With LDA, we obtain for the (100) surface of matlockite ClFPb (8.0-Å-thick slab) a calculated smallest direct gap of 3.723 eV. Experiment gives bulk ClFPb (P4/nmm) an optical gap of 4.59 eV (single crystal, transmission edge).
Calculations on the (111) surface of bcc Fe (space group Im$\bar{3}$m) (7.2-Å-thick slab) with PBEsol yield a net moment of 2.36 μB per atom.